Computed values

Tersoff (force field) gives orthorhombic tridymite (SiO2) [C222_1] (-2% uniaxial strain parallel to [100]) a volume of 15.5 Å³/atom. In experiments on unstrained SiO2 (C2221), the volume is 15.08 Å³/atom (diffraction). vdW-DF-C09 predicts that C3BrN [P2_1/m] has a computed band gap of 2.85 eV. GGA-PBEsol predicts that FeNi3 [I4/mmm] (remark: not the ground state; doubtful) has a density of states within about 0.4 eV of the Fermi level of 1.397 states/eV per atom, a largest spin moment on one atom of 2.724 μB, a magnetocrystalline anisotropy (positive for an easy axis) of 0.026 meV/atom, a magnetocrystalline anisotropy per volume (positive for an easy axis) of 0.390 MJ/m³ and an orbital moment of the most magnetic element of 0.066 μB. In experiments on FeNi3 (Cu3Au type, Pm-3m), the ordered moment is 2.97 μB (for Fe, ordered, neutron diffraction). In experiments on FeNi3 (Pm-3m), the magnetic anisotropy constant is -0.0025 MJ/m³ (slowly cooled, ordered). GLLB-SC predicts that Sr2GeF8 [C2/m] has a computed smallest direct gap of 9.389 eV. GGA-PBEsol predicts that CdGe2O5 [P-1] has a volume of 11.3 Å³/atom. r²SCAN gives Nb3CoNi2Si3 [P3m1] a lattice constant a of 3.817 Å, a lattice constant c of 10.66 Å, a density of 6.659 g/cm³, a mean distance to the nearest neighbour of 2.370 Å, a shortest distance from Co to its first shell of neighbours of 2.326 Å and a longest distance from Co to its first shell of neighbours of 2.479 Å. GGA-PBEsol predicts that ordered GaAlTe2.5Se0.5 [P1] has a volume of 29.7 Å³/atom. SCAN+rVV10 gives AgSmS2 [R-3m] a computed band gap of 0.00 eV. r²SCAN predicts that Zn2Sn2As3P [C2] has a mean distance from the Sn site to its 4 nearest neighbours of 2.598 Å. LDA predicts that tetragonal SrCuO2 has a density of states within about 0.2 eV of the Fermi level of 0.174 states/eV per atom and a mean Fermi velocity of 6.821 10⁵ m/s. HSE gives HgMoIr2 [P4/mmm] (remark: without LO-TO splitting) a highest zone-center phonon frequency of 261 cm-1. revTPSS predicts that LiMoPO [Pmma] ((100) plane strained biaxially by -2.4%) (remark: doubtful: the k-mesh, or the interpolation on it, may be too coarse) has a density of states within about 0.2 eV of the Fermi level of 0.614 states/eV per atom.